First-principles data

We ran PET-MAD-S 1.6 (machine-learned potential) on rhombohedral YAlO3 (R-3c) (+1.5% biaxial (0001) strain at constant perpendicular cell length) and found that its minimum optical phonon frequency ω_min at the Γ point (imaginary modes negative) is -46.18 cm^-1.
We ran PBE on tetragonal Pb2HfTiO6 (I4/m) and found that its cell volume per atom is 13.3 Å³/atom.
We ran r2SCAN+D3(BJ) on rhombohedral Ca2P (R-3m) and found that its cell volume per atom is 34.3 Å³/atom.
When cubic Si (Ia-3) is calculated with SCC-DFTB (tight binding), the G_Hill is 55.54 GPa, the E_Hill is 140.7 GPa, the elastic constant C11 is 190.6 GPa, the elastic constant C12 is 55.58 GPa, the elastic constant C44 is 48.73 GPa and the Poisson's ratio (Voigt–Reuss–Hill average) is 0.267. Experimentally, Si (Fd-3m) has a Young's modulus of 161 GPa (polycrystal, approximate value) and a Poisson's ratio of 0.22 (298 K). Experimentally, Si (phase not stated) has a shear modulus of 66.5 GPa (isotropic average).
When cubic GdRh (Pm-3m) (4 GPa) is calculated with PBE (remark: doubtful), the density of states within about 0.2 eV of the Fermi energy is 0.615 states/eV per atom and the mean Fermi velocity ⟨v_F⟩ is 4.346 10⁵ m/s.
We ran LDA on monoclinic Al6PAs5 (Pm) (remark: doubtful: it includes the strain energy of another functional's geometry) and found that its formation energy is -0.49 eV/atom.
When hexagonal ScH3O3 (P63/m) is calculated with PBEsol, the cell volume per atom is 7.5 Å³/atom.
We ran PBEsol on triclinic TiSi2GeO8 (P-1) (remark: doubtful) and found that its average electron effective mass is 1.96 m_e.
When CsCl-type LiAg (Pm-3m) (-1% uniaxial strain along [110]) is calculated with PBEsol, the minimum optical phonon frequency ω_min at the Γ point (imaginary modes negative) is 336.0 cm^-1.
We ran MS2 on hexagonal TiAs (P63/mmc) (applied [1-100]–[11-20] shear of +4.5%) and found that its density of states within about 0.2 eV of the Fermi energy is 0.403 states/eV per atom.
We ran PET-OMat-S (machine-learned potential) on tetragonal Fe4Co3Ni (I4/mmm) ((100)-plane biaxial strain: -2.4%) and found that its cell volume per atom is 11.1 Å³/atom.
We ran PBE on rock-salt HfN (Fm-3m) and found that its density of states within about 0.2 eV of the Fermi energy is 0.316 states/eV per atom and its mean Fermi velocity ⟨v_F⟩ is 10.58 10⁵ m/s.
We ran PBEsol on CoSiC (F-43m) and found that its cell volume per atom is 10.1 Å³/atom.
When rhombohedral PtFe (R-3m) ((0001)-plane biaxial strain: -1%) is calculated with r2SCAN (remark: not the ground state; doubtful: it includes the strain energy of another functional's geometry), the strain-induced change in total energy is 18.36 meV/atom.
We ran PBEsol on trigonal Mg3S2Se (P31m) and found that its directionally averaged hole effective mass (harmonic mean) is 0.661 m_e.
When dhcp Al (+3% biaxial (0001) strain at constant perpendicular cell length) is calculated with PBE (remark: without LO-TO splitting), the highest optical phonon frequency at Γ is 294 cm^-1.
When hcp Hf (P63/mmc) is calculated with revPBE, the density of states within about 0.2 eV of the Fermi energy is 0.784 states/eV per atom.
When monoclinic Ta2Nb5P7 (C2/m) is calculated with PBEsol, the mean bond length between the P site and its 6 nearest neighbours is 2.560 Å.
When monoclinic Se2S (C2) ((001)-plane biaxial strain: -2%) is calculated with PET-OMAD-S+D3(BJ) (machine-learned potential) (remark: doubtful: it relaxed to a cell whose proportions differ from the given one's by over 8%), the cell volume per atom is 20.8 Å³/atom.
We ran PET-OMat-S (machine-learned potential) on monoclinic Zn4SSe2Te (Pm) and found that its formation energy is -0.64 eV/atom.
We ran AM05 on InGaS3 (R32) and found that its calculated E_g (direct) is 0.488 eV. In experiments on InGaS3 (P61), the band gap is 2.73 eV (imaging spectroscopic ellipsometry).
When rhombohedral CoNi2Cu2 (R3m) is calculated with PBEsol, the calculated VBM–CBM gap is 0.00 eV.
We ran PBEsol on alpha-MnTe (P63/mmc) ((0001)-plane biaxial strain: -2%) and found that its mean Fermi velocity ⟨v_F⟩ is 3.215 10⁵ m/s and its maximum site-projected spin moment is 3.851 Bohr magnetons. Experiment gives unstrained MnTe (NiAs type, P63/mmc) an ordered moment of 5 μB (for Mn).
We ran r2SCAN+rVV10 on Mn2FeNi9 (P4/mmm) and found that its density of states within about 0.4 eV of the Fermi energy is 0.546 states/eV per atom, its spin polarization around the Fermi energy is -40.50 % and its maximum site-projected spin moment is 3.652 Bohr magnetons.